crystal & space group & case & experimental value & theory & result \\
\hline
InSb-IV & Cmcm & - & - & PBEsol & lattice parameter a 5.990 Å; b-axis lattice constant 6.269 Å; unit-cell parameter c 17.24 Å \\
ZrSi2 & Cmcm & - & a = 3.698, b = 14.761, c = 3.665 Å (X-ray powder diffraction, on the paper's own axes) & r²SCAN & lattice parameter a 3.688 Å; b-axis lattice constant 14.86 Å; unit-cell parameter c 3.666 Å \\
AuRbCsP & P21/m & - & - & r²SCAN & lattice parameter a 6.379 Å; b-axis lattice constant 6.580 Å; unit-cell parameter c 6.740 Å \\
C54 TiSi2 & - & In_Si defect, 1 out of 24 & - & r²SCAN & lattice parameter a 4.816 Å; b-axis lattice constant 8.284 Å; unit-cell parameter c 8.585 Å; mean dopant–neighbour distance over the 10 closest atoms 2.759 Å; relative change in mean atomic volume 2.260 % \\
ZnAg3Sr2 & Fmmm & Mg_Zn defect, 1 out of 6 & - & r²SCAN & lattice parameter a 8.392 Å; b-axis lattice constant 9.366 Å; unit-cell parameter c 16.24 Å; mean dopant–neighbour distance over the 3 closest atoms 2.699 Å; relative change in mean atomic volume 0.938 % \\
Nb3Ca2O8 & C2/m & - & - & r²SCAN & lattice parameter a 11.70 Å; b-axis lattice constant 6.125 Å; unit-cell parameter c 5.189 Å \\
A15 Mo3Ge & - & Fe_Ge defect, 1 out of 8 & - & PBEsol & lattice parameter a 4.903 Å; mean dopant–neighbour distance over the 12 closest atoms 2.718 Å; relative change in mean atomic volume -0.310 % \\
rhombohedral LaGaO3 & R-3c & Gd substituting for La, 1 in 8 & - & PBEsol & lattice parameter a 5.515 Å; unit-cell parameter c 13.23 Å; mean dopant–neighbour distance over the 3 closest atoms 2.310 Å; relative change in mean atomic volume -0.578 % \\